| Crystal | Symmetry | System | Method | Calculated E_gap [eV] | lab value |
|---|---|---|---|---|---|
| KLiMgS2 | I-4m2 | - | HSE | 4.25 | - |
| Ba4AsSe2I | P2/m | - | r²SCAN | 0.64 | - |
| Rb4ClBr3 | Pm-3m | -1.2% uniaxial strain along [110] | HSE | 5.52 | - |
| SrAl2Se4 | Cccm | - | HSE12 | 4.37 | - |
| PbCO2Cl | C2/m | - | MN15 | 6.18 | - |
| TiZn2Sb | I-4m2 | at the lattice parameters of ZrZn2Sb | HSE | 0.00 | - |
| AuAlTe2 | I-42d | - | HSE | 1.15 | - |
| Sr2Ag2PSb | Amm2 | - | r²SCAN | 0.00 | - |
| TaNb3N4O4 | Cm | - | GGA-PBEsol | 1.80 | - |
| Sn7Ge | Cm | - | HSE | 0.00 | - |
| Nb4Ir | I4/m | - | HSE | 0.00 | - |
| YInS2 | P63/mmc | - | LC-ωPBE | 5.51 | - |
| NaLuO2 | I41/amd | at the lattice parameters of NaYO2 | r2SCANh | 5.20 | - |
| W2TaVC2 | Cm | - | HSE | 0.00 | - |
| BeAgAuGeS4 | I-4 | - | evGW0@PBEsol | 1.40 | - |
| N | Immm | at 1.5 GPa | vdW-DF3-opt1 | 6.42 | N2 (Pa-3): optical gap = 8.5 eV (film, 6 K, VUV absorption) |